Calculated properties

Q: What does r²SCAN+D3(BJ) give for rhombohedral Bi2Te3?
A: The theoretical smallest direct gap is 0.681 eV.
As measured, Bi2Te3 (R-3m) has a smallest direct gap of 0.18 eV.

Task: estimate the HSE06+D3(BJ)-ATM result for the (100) facet of tetragonal lithium lanthanum titanium oxide LiLaTiO4 (space group P4/nmm, #129) (3.8 Å film).
Answer: theoretical smallest direct gap 4.961 eV

Task: estimate the HSE06@PBE result for a 2D form of rhombohedral WSSe (space group R3m, #160) (1 layer).
Answer: theoretical smallest direct gap 2.345 eV
When WSSe (alloy, P63/mmc) is measured, the optical gap is 1.77 eV (1 layer, micro-photoluminescence peak).

Q: What does PBE+D3(BJ) give for monoclinic In2Ga4SeS5 (space group Cm, #8)?
A: The theoretical smallest direct gap is 0.952 eV.

Q: What does r²SCAN+D3(BJ) give for monoclinic HfSSe (space group Cm, #8)?
A: The theoretical smallest direct gap is 1.265 eV.

Q: What does HSE06@PBE give for TlGaTe2 (space group I4/mcm)?
A: The theoretical smallest direct gap is 0.585 eV.

Q: What does DFT (PBE) give for hexagonal aluminum indium oxide AlInO3 (space group P63/mmc, #194)?
A: The theoretical smallest direct gap is 2.704 eV.

Task: estimate the HSEsol result for the (11-20) surface of GeSi5 (space group P3m1) (3.9 Å film, hydrogen-capped).
Answer: theoretical smallest direct gap 2.793 eV

Q: What does HSE06@PBE give for rhombohedral ordered PbS0.5Se0.5 (space group R3m, #160)?
A: The theoretical smallest direct gap is 0.466 eV.
Experiment gives PbS0.5Se0.5 (alloy, Fm-3m) a band gap of 0.33 eV (300 K).

Task: estimate the DFT (PBE) result for α-cristobalite SiO2 (space group P41212, #92).
Answer: theoretical smallest direct gap 5.451 eV
As measured, SiO2 (P42/mnm) has an optical gap of 8.75 eV (single crystal, 290 K, optical absorption threshold).

Task: estimate the DFT (PBE) result for a 2D form of 3R-MoSe2 (2 layers).
Answer: theoretical smallest direct gap 1.493 eV
Experimentally, bulk MoSe2 (P63/mmc) has a smallest direct gap of 1.47 eV (single crystal, optical absorption).

Task: estimate the rev-vdW-DF2 result for a sheet of GeTe (space group Ibam) (2 layers) (remark: doubtful: the gap is so narrow that the bands may be crossed or inverted).
Answer: theoretical smallest direct gap 0.328 eV

Task: estimate the r2SCAN meta-GGA result for the (11-20) facet of trigonal ordered Ga0.5Al0.5As0.5Sb0.5 (space group P3m1, #156) (8.4 Å film).
Answer: theoretical smallest direct gap 1.699 eV

Q: What does r²SCAN+rVV10 give for a thin film exposing the (110) face of indium antimonide InSb (about 9 Å thick)?
A: The theoretical smallest direct gap is 1.194 eV.

Task: estimate the HSE06@PBE result for rhombohedral ordered Cd0.5Zn0.5Te (space group R3m, #160).
Answer: theoretical smallest direct gap 1.537 eV

Q: What does DFT (PBEsol) give for a thin film exposing the (010) face of yttrium scandium indium nitride YScInN3 (about 7 Å thick (on the ordered crystal's own axes))?
A: The theoretical smallest direct gap is 1.338 eV.

Task: estimate the HSE06@PBE result for the (11-20) facet of hexagonal diamond Si (3.8 Å film, hydrogen-capped).
Answer: theoretical smallest direct gap 3.943 eV
Experimentally, bulk Si (Fd-3m) has a smallest direct gap of 3.5 eV (single crystal, approximate).

Q: What does HSE06 hybrid DFT give for the (0001) facet of hexagonal LaCl3 (space group P63/m, #176) (8.6 Å film)?
A: The theoretical smallest direct gap is 5.954 eV.
As measured, bulk LaCl3 (P63/m) has a band gap of 7.0 eV.

Q: What does HSE06@PBE give for the (11-20) facet of rhombohedral sodium yttrium sulfide NaYS2 (space group R-3m, #166) (7.9 Å film)?
A: The theoretical smallest direct gap is 3.601 eV.

Q: What does HSE06@PBE give for monoclinic ordered Mg0.5Zn0.5O (space group C2/m, #12)?
A: The theoretical smallest direct gap is 4.040 eV.
Measurements on Mg0.5Zn0.5O (alloy, P63mc) find a band gap of 4.5 eV (film).

Q: What does HSE06 hybrid DFT give for the (110) facet of cubic InN (8.9 Å film)?
A: The theoretical smallest direct gap is 1.147 eV.
Experiment gives bulk InN (zincblende, F-43m) a band gap of 0.61 eV (direct).

Q: What does DFT-LDA give for the (100) surface of Ga2SeS (space group Pmn21) (7.5 Å film)?
A: The theoretical smallest direct gap is 1.311 eV.

Q: What does PW91 give for monoclinic Ge3SSeTe (space group Cm, #8) (remark: doubtful: the gap is so narrow that the bands may be crossed or inverted)?
A: The theoretical smallest direct gap is 0.076 eV.

Task: estimate the HSE06@PBE result for a 2D form of ε-InSe (1 layer).
Answer: theoretical smallest direct gap 2.376 eV
Measurements on InSe (P-6m2) find an optical gap of 2.84 eV (film, 1 layer, 300 K, photoluminescence).